Task: estimate the PBEsol result for USbSe (P4/nmm).
Answer: formation energy from the elements -0.72 eV/atom

Task: estimate the CAM-B3LYP result for Fr2TeCl6 (Fm-3m) (+2.4% biaxial strain in the (110) plane).
Answer: computed energy band gap 6.21 eV

Task: estimate the PBEsol result for Li2ZnGeSe4 (Pmn21).
Answer: average volume per atom 22.9 Å^3/atom
In the lab, Li2ZnGeSe4 (Pc) shows a volume of 23.15 Å³/atom (296 K, diffraction).

Q: What does PBEsol give for CoPd2IrGe8 (C2) (at p = 3 GPa)?
A: The density of electronic states g(E) within roughly 0.4 eV on either side of the Fermi level is 0.303 states/eV per atom.

Q: What does rVV10 give for CuTe (P4/nmm)?
A: The density of electronic states g(E) within roughly 0.2 eV on either side of the Fermi level is 0.570 states/eV per atom and the average electron speed at the Fermi level is 5.417 10⁵ m/s.

Q: What does PBE+U give for GdAu3Pb6 (Cmcm)?
A: The formation energy from the elements is -0.04 eV/atom.

Q: What does HSE06+D3 give for Sb2Se2Te (R-3m)?
A: The computed lowest direct band-gap energy E_dir is 0.878 eV.

Task: estimate the HSE03 result for VCo (Pm-3m) (+1.5% axial strain in the [111] direction).
Answer: computed energy band gap 0.00 eV

Task: estimate the r2SCAN+D3(BJ) result for Sn2PtS6 (C2/m) (at p = 6 GPa).
Answer: conduction-band effective mass 0.40 m₀

Q: What does HSE06 give for BaB2O3F2 (P31m) (remark: doubtful: it includes the strain energy of another functional's geometry)?
A: The formation energy from the elements is -3.11 eV/atom.

Q: What does LDA give for C5H10N2Se2 (C2/c) (remark: doubtful: it includes the strain energy of another functional's geometry)?
A: The formation energy from the elements is -0.10 eV/atom.

Q: What does PBEsol give for Bi2SeO6 (Ccce) (remark: doubtful)?
A: The hole conductivity effective mass (directional harmonic mean) is 1.536 m₀.